First-principles data

Task: estimate the DFT (PBEsol) result for LiPdGa2 in Fm-3m.
Answer: length of lattice vector a 6.096 Å
When it is measured, a = 6.055 Å (diffraction).

Q: What does r2SCAN+rVV10 give for a freestanding sheet of zirconium triselenide in P21/m (number of layers: 2) (remark: doubtful: so small a gap may close between the k-points)?
A: The calculated energy band gap is 0.07 eV.
When bulk ZrSe3 (ZrSe3 type, P21/m) is measured, the optical gap is 1.25 eV.

Q: What does DFT (PBE) give for CaWO4 in I41/a?
A: The calculated minimum direct energy gap is 4.026 eV.

Q: What does revPBE+D3(BJ) give for a freestanding sheet of BiSbSeTe2 in R3m (1L)?
A: The energy of cleavage is 0.67 J m⁻².

Q: What does DFT (r2SCAN) give for Al2GaScO6 in R3?
A: The elastic tensor component C44 is 102.5 GPa, the ν_H is 0.286, the polycrystalline longitudinal sound velocity is 9.002 km/s, the speed of sound (shear waves, polycrystal) is 4.928 km/s and the Debye temperature from elastic constants is 771.3 K.

Q: What does rev-vdW-DF2 give for the (010) surface plane of AlGa3N3P in Cm (8.3 Å thick) (remark: doubtful: it includes the strain energy of another functional's geometry)?
A: The E_surf is 0.97 J m⁻².

Task: estimate the optB88-vdW result for the (001) surface of ScB12 in Fm-3m (11.1 Å film).
Answer: electron work function 5.69 eV

Task: estimate the PET-OMAD-S (machine-learned potential) result for Cu6Ag in C2/m.
Answer: heat of formation 0.05 eV per atom

Task: estimate the DFT (PBE) result for TiSiN2O in Cm.
Answer: volume per atom 13.3 Å3/atom

Q: What does PET-OMAD-S (machine-learned potential) give for the (100) surface plane of SrBaSi4 in I-4m2 (9.0 Å thick)?
A: The E_surf is 0.73 J m⁻².

Q: What does DFT (PBEsol) give for the (110) surface plane of stishovite (silica) in P42/mnm (11.9 Å thick)?
A: The ionization potential is 7.99 eV.
In experiments on SiO2 (amorphous), the ionisation energy is 9.4 eV.

Task: estimate the DFT (PBE) result for Hg4Te3Se in P-43m.
Answer: crystal density 7.450 g/cc, mean nearest-neighbour distance 2.797 Å, length of lattice vector a 6.556 Å, average nearest-neighbor distance around Te (CN = 4) 2.868 Å and average nearest-neighbor distance around Se (CN = 4) 2.754 Å

Q: What does PET-MAD-S 1.6 (machine-learned potential) give for the (001) surface plane of PtSrSi in P213 (9.7 Å thick)?
A: The E_surf is 1.15 J m⁻².

Task: estimate the r2SCAN+rVV10 result for TiMoTe4 in P-6m2 (remark: doubtful: it includes the strain energy of another functional's geometry).
Answer: heat of formation -0.49 eV per atom

Task: estimate the DFT (r2SCAN) result for the (110) surface plane of B2 ZnLa (8.0 Å thick).
Answer: DOS near E_F (about ±0.2 eV) 0.752 states/eV per atom

Q: What does DFT (PBE) give for the (111) surface plane of Cd3Pd in Pm-3m (4.8 Å thick) (remark: doubtful: it includes the strain energy of another functional's geometry)?
A: The E_surf is 0.48 J m⁻².